compound & symmetry & system & experimental value & theory & theoretical bandgap [eV] \\
\hline
orthorhombic AlKRbF$_{5}$ & Pmmm & - & - & hybrid DFT (HSE06) & 8.45 \\
rhombohedral CuO$_2$Sc & - & - & optical gap 3.88 eV (3-layer polytype, powder, UV-vis absorption spectra) & HSE03 & 3.41 \\
orthorhombic O$_2$PbSr & Pmc2$_1$ & - & - & hybrid DFT (HSE06) & 2.14 \\
tetragonal BeS$_4$Zn$_3$ & P$\bar{4}$m2 & - & - & DFT (LDA) & 2.42 \\
rhombohedral Ga$_4$NP$_2$Sb & R3m & with the lattice vectors of Ga$_4$NP$_2$As & - & DFT (LDA) & 0.00 \\
Cs3Au2I & Immm & - & - & r²SCAN+SOC & 3.01 \\
AlB3N4 & P-43m & -3% uniaxial strain along [111] & - & DFT (r2SCAN) & 3.90 \\
Au5Pt3 & P4/mmm & - & - & DFT-PBEsol & 0.00 \\
trigonal magnesium oxide & P3m1 & +1.2% shear, axes [1$\bar{1}$00] and [11$\bar{2}$0] & unstrained MgO (Fm-3m): band gap 7.8 eV & hybrid DFT (HSE06) & 5.22 \\
cubic IrTi$_3$ & Fm$\bar{3}$m & - & IrTi3 (Pm-3n): band gap 0 eV (a metal, no gap) & r²SCAN-L & 0.00 \\
InGa3Sb4 & R3m & - & Ga0.75In0.25Sb (alloy, F-43m): band gap 0.5 eV (polycrystal, 300 K, electrical and optical) & optB86b-vdW & 0.00 \\
orthorhombic CoGdSi$_3$ & Fmm2 & - & - & hybrid DFT (HSE06) & 0.00 \\
RbIBr2 & R-3m & on the lattice of CsIBr2 & - & AM05 & 1.61 \\
monoclinic AuPS$_2$ & Pm & - & - & HSE06+D3 & 1.54 \\
trigonal Se$_3$SnTl & P$\bar{3}$1m & - & - & rVV10 & 0.00 \\
trigonal N$_4$NbRu$_2$Ta & P3m1 & - & - & DFT-PBEsol & 0.00 \\